Simulation summary

According to DFT-HSE06, monoclinic C14H10Cl2N4 (C2/c) has a theoretical Eg of 3.49 eV.

According to r²SCAN+rVV10, orthorhombic Ba2PdPtBi4 (Amm2) has a DOS(EF) (with SOC) of 0.35 per eV per atom.

At the DFT-r2SCAN level, 119Sn Mössbauer spectroscopy of orthorhombic Au8Sn (Immm) shows a Sn isomer shift relative to CaSnO3 or SnO2 of 2.09 mm/s, a ΔEQ(Sn) of 0.07 mm/s, a principal EFG component Vzz at the Sn site of -0.79 ×10²¹ V/m² and a Sn-site field-gradient asymmetry parameter of 0.57.

According to DFT-r2SCAN, monoclinic ZnSc4Se2S (P2/m) has a bare Drude plasma energy of 2.79 eV, a lowest of the three principal unscreened plasma energies of 2.48 eV, a first (lowest) plasmon energy of 17.77 eV, a plasmonic quality factor −ε1/ε2 at 633 nm of 0.08, a solar absorptance αs (opaque) of 52 % and a visible transmittance T_vis at a film thickness of 10 nm of 44 %.

According to r²SCAN+rVV10, triclinic AlPSe3S (P1) has an energy separation between the two highest valence bands of 0.48 eV.

At the r²SCAN+rVV10 level, triclinic C16H24N6O10 (P-1) shows a C–C nearest-neighbor distance of 1.38 Å.

At the DFT-r2SCAN level, hexagonal Ni2Si3 (P6_3/mmc) shows a bare Drude plasma energy of 6.41 eV, a lowest of the three principal unscreened plasma energies of 5.26 eV, a first (lowest) plasmon energy of 20.00 eV, a solar absorptance αs (opaque) of 41 %, a visible transmittance T_vis at a film thickness of 10 nm of 35 % and a width of the energy range where the principal components of Re ε differ in sign of 0.00 eV.

According to DFT-r2SCAN, Sc2MgRh4Zn (R-3m) has a Zn-site field-gradient asymmetry parameter of 0.00, a Zn NQCC (absolute value) of 1.07 MHz and a highest Zn NQR frequency of 0.321 MHz.

According to r²SCAN+rVV10, rhombohedral RbPd2Te3 (R-3m) has an elastic tensor component C11 of 62.0 GPa, an elastic tensor component C12 of 24.0 GPa, an elastic tensor component C13 of 15.9 GPa, an elastic tensor component C33 of 25.4 GPa, an elastic tensor component C44 of 9.5 GPa and an elastic tensor component C14 of -1.9 GPa.

At the DFT-r2SCAN level, orthorhombic Eu2Ir2GeC (Immm) shows an average QTAIM atomic volume of Eu of 20.3 Å3, an average QTAIM atomic volume of Ir of 25.7 Å3, an average QTAIM atomic volume of Ge of 20.5 Å3 and an average QTAIM atomic volume of C of 11.8 Å3.

At the DFT-r2SCAN level, La2NiSi3 (Fmmm) shows a real part of the dielectric function at 633 nm of 5.9 and an imaginary part of the relative permittivity at 633 nm of 18.

According to DFT-r2SCAN, orthorhombic TlBa2LaCu2O7 (Pmm2) has a Néel temperature of 181 K, a mean-field critical temperature of 330 K, an asymptotic Curie temperature of -309 K, a bandwidth of spin-wave excitations of 417 meV, a highest magnon speed of 130 km/s and a minimum magnon velocity v_min of 10 km/s.

According to DFT-r2SCAN, trigonal Zr10Ge7 (P-31m) has a n(Zr 4d) per atom summed over filled states of 3.1, an occupied Zr 4d band centre relative to EF of -1.78 eV, a n(Ge 4s) per atom summed over filled states of 1.3, an occupied Ge 4s band centre relative to EF of -8.70 eV, a n(Ge 4p) per atom summed over filled states of 3.0 and an occupied Ge 4p band centre relative to EF of -2.62 eV.

At the DFT-r2SCAN level, URh3B (Pm-3m) shows a bare Drude plasma energy of 2.79 eV, a first (lowest) plasmon energy of 13.54 eV, a solar absorptance αs (opaque) of 48 %, a visible transmittance T_vis at a film thickness of 10 nm of 22 % and a ⟨ε2^inter⟩ (800–2500 nm) of 18.

According to DFT-r2SCAN, cubic Tb3Ni6Ga2 (Im-3m) has a Ga NQCC (absolute value) of 17.9 MHz and a highest Ga NQR frequency of 8.96 MHz.

At the r²SCAN+rVV10 level, monoclinic C6H8CdN10O4 (C2/c) shows an atomic volume of 10.2 Å³/atom. In experiments on it, the volume is 10.58 Å³/atom (193 K, diffraction).